At the PBE level, Ni<sub>3</sub>Co<sub>4</sub>Fe (#115) shows a spin polarisation of the electronic states near the Fermi level of -69.81 % and a highest spin magnetic moment among all atomic sites of 2.684 μB.
According to PBEsol, PdCeAs (#194) has a spin polarisation of the electronic states near the Fermi level of 89.09 % and a highest spin magnetic moment among all atomic sites of 0.811 μB.
According to LDA, cubic VSrO<sub>3</sub> (#221) (remark: doubtful) has a spin polarisation of the electronic states near the Fermi level of 8.14 % and a highest spin magnetic moment among all atomic sites of 0.214 μB.
According to PBEsol, sodium nickel dioxide (#63) (magnetic ordering: ferromagnetic) (remark: doubtful) has a spin polarisation of the electronic states near the Fermi level of 72.92 %.
According to r2SCAN+rVV10, Sr2ZrRuO6 (P4/mmm) has a spin polarisation of the electronic states near the Fermi level of -86.04 %.
At the r2SCAN level, Pt<sub>4</sub>GeV (#187) ((0001) biaxial strain, ε = +1.2%) shows a spin polarisation of the electronic states near the Fermi level of 46.47 %, a highest spin magnetic moment among all atomic sites of 1.680 μB, an E<sub>strain</sub> of 5.159 meV/atom and a mean in-plane stress (negative in compression) of 4.626 GPa.
According to vdW-DF-cx, Ru<sub>3</sub>AgSi<sub>2</sub> (#191) has a spin polarisation of the electronic states near the Fermi level of -8.69 % and a highest spin magnetic moment among all atomic sites of 0.472 μB.
At the PBE level, VAl3N (Pm-3m) (on the lattice of VFe3N) (remark: doubtful) shows a spin polarisation of the electronic states near the Fermi level of -67.05 %.
At the PBE+D3(BJ) level, nickel hexathiohypodiphosphate (#12) (+3.6% uniaxial deformation along [010], cell otherwise fixed) (remark: not the ground state) shows a spin polarisation of the electronic states near the Fermi level of -1.86 %, a highest spin magnetic moment among all atomic sites of 1.205 μB, an E<sub>strain</sub> of 9.382 meV/atom and a uniaxial stress (tension positive) of 4.708 GPa. Experiment gives unstrained NiPS3 (monoclinic layered honeycomb, C2/m) an ordered moment of 1.05 μB (for Ni, quoted from earlier experiment).
At the PBE level, Pb<sub>2</sub>TiBeCa (#129) shows a spin polarisation of the electronic states near the Fermi level of -15.32 % and a highest spin magnetic moment among all atomic sites of 1.001 μB.
At the PBEsol level, Mn<sub>4</sub>SeTe<sub>3</sub> (#187) (remark: not the ground state) shows a spin polarisation of the electronic states near the Fermi level of -28.56 % and a highest spin magnetic moment among all atomic sites of 3.513 μB.
According to PBEsol, CoSrOTe (#63) (remark: doubtful) has a spin polarisation of the electronic states near the Fermi level of -49.37 %.